{"compound": "Fe₃Al₃Si₂", "space_group": "P1", "system": "(1 0 1̄) surface", "method": "r2SCAN", "E_surf [J/m^2]": 1.8}
{"compound": "HfMnRh2", "space_group": "Fm-3m", "system": "(111) surface", "method": "r2SCAN", "E_surf [J/m^2]": 2.4}
{"compound": "KNa₂BiTe₃", "space_group": "P2₁3", "system": "(2 1 0) surface", "method": "r2SCAN+rVV10", "E_surf [J/m^2]": 0.4}
{"compound": "Li₂CaLuMgAlN₄", "space_group": "Pc", "method": "r2SCAN", "theoretical density [g/cc]": 4.93, "formation energy with respect to competing phases [meV/atom]": 30, "cohesive energy [eV atom⁻¹]": 4.64}
{"compound": "K₂NaGaAs₂", "space_group": "Ibam", "method": "HSE06+D3", "ΔH_f [eV atom⁻¹]": -0.6}
{"compound": "CuAlTeS", "space_group": "Cc", "system": "carriers: holes", "method": "HSE06 with spin-orbit coupling where it matters, averaged at 300 K, over all directions", "average hole effective mass (HSE06) [m₀]": 0.62}
{"compound": "MgZnAl₂GeTe₃", "space_group": "Pc", "method": "HSE06", "ΔH_f [eV atom⁻¹]": -0.5}
{"compound": "PbCu7W8O32", "space_group": "C2", "method": "r2SCAN+U", "V/N [Å^3/atom]": 11}
{"compound": "sylvanite AgAuTe₄", "experiment": "volume = 27.81 Å³/atom (diffraction)", "method": "r2SCAN+rVV10", "V/N [Å^3/atom]": 28}
{"compound": "LiCa₃AlAs₂Se₂", "space_group": "P2/m", "method": "DD-r2SCANH with spin-orbit coupling", "lowest direct band-to-band transition energy minus band gap in DD-r2SCANH [eV]": 0.00}
{"compound": "Ba₃PbBi₄O₁₂", "space_group": "P1", "method": "r2SCAN", "net magnetization [μB per atom]": 0.0}
{"compound": "Fe₆Rh₇Ga", "space_group": "R3̄", "method": "r2SCAN", "ΔH_f [eV atom⁻¹]": -0.3}
{"compound": "ScTiCo2Si2", "space_group": "P21/m", "method": "r2SCAN", "formation energy with respect to competing phases [meV/atom]": 14, "DOS at the Fermi level [per eV per atom]": 0.30}
{"compound": "ordered Ba₀.₂Sr₀.₈O", "space_group": "R3m", "method": "r2SCAN", "computed energy band gap [eV]": 3.5}
{"compound": "RbHf₄N₅", "space_group": "R3̄m", "method": "r2SCAN", "incompressibility [GPa]": 178}
{"compound": "Cs₅Rb₁₀Cu₁₅SbO₄(AsO₄)₉", "space_group": "Cm", "system": "vacancy on the O sublattice (VO)", "method": "the study of a defect (r2SCAN, against HSE06's band edges)", "mid-gap defect formation enthalpy ΔH_f(V_O) under extreme oxygen-poor growth conditions [eV]": -0.44}
{"compound": "Cs₃AuI₂", "space_group": "P3̄m1", "method": "r2SCAN+rVV10", "formation energy with respect to competing phases [meV/atom]": 20}
{"compound": "Hf₃Si₂N₆", "space_group": "R3̄m", "system": "(0001) surface", "method": "r2SCAN", "remark": "on (0001), O nearest to Si, H to N", "dissociation barrier of adsorbed H₂O (r2SCAN) [eV]": 0.01}
{"compound": "PaCuSi", "space_group": "P6₃/mmc", "method": "r2SCAN", "theoretical density [g/cc]": 9.79, "formation energy with respect to competing phases [meV/atom]": -39, "cohesive energy [eV atom⁻¹]": 5.45, "DOS at the Fermi level [per eV per atom]": 0.42}
{"compound": "quartz-type BPO4", "space_group": "P3121", "method": "TASK", "computed energy band gap [eV]": 9.8}
{"compound": "Rb₃LaIrO₆", "space_group": "R3̄c", "method": "PBEsol", "theoretical density [g/cc]": 5.65, "formation energy with respect to competing phases [meV/atom]": 6}
{"compound": "Cu₂ZnSiTe₄", "space_group": "Pc", "experiment": "Cu2ZnSiTe4 (stannite, I-42m): band gap = 1.47 eV (300 K, direct)", "method": "HSE06", "computed energy band gap [eV]": 1.5}
{"compound": "C₃S₂", "space_group": "Cmce", "system": "(1 1 1) surface", "method": "r2SCAN+rVV10", "E_surf [J/m^2]": 0.1}
{"compound": "K₂Hg₃C₂₂", "space_group": "Cmmm", "method": "r2SCAN", "theoretical density [g/cc]": 4.20, "formation energy with respect to competing phases [meV/atom]": 37, "cohesive energy [eV atom⁻¹]": 6.34, "DOS at the Fermi level [per eV per atom]": 0.19}
{"compound": "K₃Er₂IrS₆", "space_group": "C2/m", "method": "r2SCAN", "shear modulus [GPa]": 28, "Young's modulus E [GPa]": 71}
{"compound": "TiFe₄₀Zn₇", "space_group": "Cm", "system": "(0 0 1) surface", "method": "RPBE", "adsorption energy of atomic hydrogen at the GGA-RPBE level [eV]": -0.08, "RPBE adsorption energy of OH [eV]": -1.00, "RPBE ΔΔE_ads (H − OH) [eV]": 0.92}
{"compound": "Gd2S3-type Y2O3", "space_group": "Pnma", "method": "r2SCAN", "net magnetization [μB per atom]": 0.0}
{"compound": "NaAg₂Mg₂Ga₃S₈", "space_group": "P2", "method": "HSE06", "ΔH_f [eV atom⁻¹]": -0.9}
{"compound": "MgAl₂SnN₄", "space_group": "P4̄2₁c", "method": "r2SCAN", "computed energy band gap [eV]": 1.5}
{"compound": "Zr2Sn2SbTe", "space_group": "P4/nmm", "method": "r2SCAN+rVV10", "ΔH_f [eV atom⁻¹]": -0.7}
{"compound": "TiTaTc₂", "space_group": "Fm3̄m", "method": "r2SCAN", "incompressibility [GPa]": 244}
{"compound": "ZnAl₂As₂Te", "space_group": "Pmn2₁", "method": "HSE06", "computed energy band gap [eV]": 2.0}